At the AM05 level, ZrIn (space group Pm-3m) shows an electronic density of states near the Fermi level (within about 0.2 eV) of 1.293 states/eV per atom and an avg. Fermi velocity vF of 3.197 10⁵ m/s.
According to DFT-PBEsol, L1₂-ordered Pt3Ag ((110)-plane biaxial strain: +1.5%, cell clamped out of plane) has an electronic density of states near the Fermi level (within about 0.2 eV) of 0.921 states/eV per atom, an energy relative to the unstrained structure of 11.12 meV per atom and an average in-plane stress (tensile positive) of 7.367 GPa.
At the DFT-r2SCAN level, CuHfTiBi3 (space group Pmm2) shows an electronic density of states near the Fermi level (within about 0.2 eV) of 0.656 states/eV per atom.
According to r2SCAN+rVV10, ThFe2 (space group Fd-3m, no. 227) (pressurized to 6 GPa) has an electronic density of states near the Fermi level (within about 0.2 eV) of 1.054 states/eV per atom, a spin polarisation in the vicinity of the Fermi level of -44.95 % and a maximum spin magnetic moment on a single atom of 2.345 μB.
According to DFT (LDA), HfWCSi (space group R3m, no. 160) ((0001) biaxial strain, ε = -1%) has an electronic density of states near the Fermi level (within about 0.2 eV) of 0.500 states/eV per atom and an avg. Fermi velocity vF of 3.952 10⁵ m/s.
According to TPSS, Ag2Cu3 (space group R-3m, no. 166) (+2.25% [1-100]/[0001] shear strain) has an electronic density of states near the Fermi level (within about 0.2 eV) of 0.285 states/eV per atom.
At the rSCAN level, half-Heusler IrMnSb (space group F-43m, no. 216) ((111) biaxial strain, ε = +2.25%) shows an electronic density of states near the Fermi level (within about 0.2 eV) of 0.505 states/eV per atom, an avg. Fermi velocity vF of 5.129 10⁵ m/s, a spin polarisation in the vicinity of the Fermi level of 20.60 % and a maximum spin magnetic moment on a single atom of 3.651 μB.
At the vdW-DF level, BaPdNiAs2 (space group I-4m2, no. 119) ((110) biaxial strain, ε = -0.5%) shows an electronic density of states near the Fermi level (within about 0.2 eV) of 0.757 states/eV per atom, an energy relative to the unstrained structure of 0.129 meV per atom and an average in-plane stress (tensile positive) of -0.328 GPa.
At the DFT-PBE level, MoReSe4 (space group P-6m2, no. 187) shows an electronic density of states near the Fermi level (within about 0.2 eV) of 0.678 states/eV per atom.
At the DFT-r2SCAN level, In2Bi (space group P6/mmm, no. 191) (remark: doubtful) shows an electronic density of states near the Fermi level (within about 0.2 eV) of 0.393 states/eV per atom.
According to DFT (LDA), titanium nitride (space group Fm-3m, no. 225) (lattice parameters set to TiC values) has an electronic density of states near the Fermi level (within about 0.2 eV) of 0.461 states/eV per atom and an avg. Fermi velocity vF of 6.594 10⁵ m/s.
At the DFT-PBE level, NaIn (space group Pm-3m, no. 221) shows an electronic density of states near the Fermi level (within about 0.2 eV) of 0.518 states/eV per atom and an avg. Fermi velocity vF of 10.52 10⁵ m/s.
According to DFT-PBEsol, W2Mo (space group P-3m1, no. 164) ((0001) biaxial strain, ε = +0.75%) has an electronic density of states near the Fermi level (within about 0.2 eV) of 0.502 states/eV per atom, an avg. Fermi velocity vF of 7.789 10⁵ m/s, an energy relative to the unstrained structure of 2.942 meV per atom and an average in-plane stress (tensile positive) of 3.989 GPa.
According to DFT (LDA), NiPt (space group I4_1/amd, no. 141) has an electronic density of states near the Fermi level (within about 0.2 eV) of 1.631 states/eV per atom, an avg. Fermi velocity vF of 2.370 10⁵ m/s, a spin polarisation in the vicinity of the Fermi level of -44.69 % and a maximum spin magnetic moment on a single atom of 0.670 μB. When Ni0.5Pt0.5 (alloy, Fm-3m) is measured, the ordered moment is 0.28 μB (for Ni, magnetic diffuse neutron scattering).
According to DFT-r2SCAN, Pt3NiGe2Si2 (space group Pm) has an electronic density of states near the Fermi level (within about 0.2 eV) of 0.288 states/eV per atom.
At the DFT-PBE level, NbVMn (space group Imma, no. 74) shows an electronic density of states near the Fermi level (within about 0.2 eV) of 1.002 states/eV per atom, a spin polarisation in the vicinity of the Fermi level of 26.05 % and a maximum spin magnetic moment on a single atom of 0.816 μB.
At the DFT-PBEsol level, WVS4 (space group P-6m2) shows an electronic density of states near the Fermi level (within about 0.2 eV) of 0.415 states/eV per atom, a spin polarisation in the vicinity of the Fermi level of -22.93 % and a maximum spin magnetic moment on a single atom of 0.425 μB.
At the DFT-PBEsol level, Hf3MoN2 (space group Amm2, no. 38) (+1.2% strain applied along the [001] axis) shows an electronic density of states near the Fermi level (within about 0.2 eV) of 0.509 states/eV per atom, an energy relative to the unstrained structure of 2.373 meV per atom and an axial stress under uniaxial loading (tensile positive) of 4.351 GPa.
At the optB88-vdW level, HfTiN (space group Cmmm, no. 65) (-1.5% strain along [100], no Poisson relaxation) shows an electronic density of states near the Fermi level (within about 0.2 eV) of 0.457 states/eV per atom, an energy relative to the unstrained structure of 3.590 meV per atom and an axial stress under uniaxial loading (tensile positive) of -5.658 GPa.
According to SCAN, molybdenum monoarsenide (space group I4_1md, no. 109) (lattice parameters set to TaAs values) has an electronic density of states near the Fermi level (within about 0.2 eV) of 0.692 states/eV per atom and an avg. Fermi velocity vF of 3.499 10⁵ m/s.
According to DFT-PBE, CrFeCN (space group P3m1, no. 156) has an electronic density of states near the Fermi level (within about 0.2 eV) of 0.718 states/eV per atom, an avg. Fermi velocity vF of 2.336 10⁵ m/s, a spin polarisation in the vicinity of the Fermi level of -18.04 % and a maximum spin magnetic moment on a single atom of 1.355 μB.
According to DFT (LDA), PtTe2 (space group P-3m1) has an electronic density of states near the Fermi level (within about 0.2 eV) of 0.440 states/eV per atom.
According to DFT-PBEsol, SbSe2F (space group Amm2, no. 38) has an electronic density of states near the Fermi level (within about 0.2 eV) of 0.451 states/eV per atom.
According to DFT (LDA), RuCoSi4 (space group P4/mmm, no. 123) has an electronic density of states near the Fermi level (within about 0.2 eV) of 0.410 states/eV per atom.
According to DFT-r2SCAN, YIn3Te4 (space group I422, no. 97) has an electronic density of states near the Fermi level (within about 0.2 eV) of 0.396 states/eV per atom.
According to DFT-PBEsol, CuGe2 (space group I4/mmm, no. 139) has an electronic density of states near the Fermi level (within about 0.2 eV) of 0.401 states/eV per atom, an avg. Fermi velocity vF of 9.667 10⁵ m/s and a total-energy difference E − E_Fmmm of 146.6 meV per atom.
At the DFT-PBEsol level, delta-tungsten mononitride (+2.4% strain applied along the [1-100] axis) shows an electronic density of states near the Fermi level (within about 0.2 eV) of 0.504 states/eV per atom, an avg. Fermi velocity vF of 7.100 10⁵ m/s and an axial stress under uniaxial loading (tensile positive) of 12.59 GPa.
At the DFT-r2SCAN level, CuGeSb2S5 (space group P3m1, no. 156) ((0001)-plane biaxial strain: +1%, cell clamped out of plane) shows an electronic density of states near the Fermi level (within about 0.2 eV) of 0.471 states/eV per atom.
At the SCAN level, ZrOHCl (space group Pmm2, no. 25) shows an electronic density of states near the Fermi level (within about 0.2 eV) of 0.499 states/eV per atom and an avg. Fermi velocity vF of 2.269 10⁵ m/s.
At the DFT-PBEsol level, SnGe (space group R-3m) shows an electronic density of states near the Fermi level (within about 0.2 eV) of 0.185 states/eV per atom and an avg. Fermi velocity vF of 5.487 10⁵ m/s.
At the WC level, orthorhombic PtSi (space group Pnma) (at 3 GPa) shows an electronic density of states near the Fermi level (within about 0.2 eV) of 0.229 states/eV per atom.
According to DFT-PBE, L10 AuAg (remark: doubtful: the k-mesh, or the interpolation on it, may be too coarse) has an electronic density of states near the Fermi level (within about 0.2 eV) of 0.241 states/eV per atom.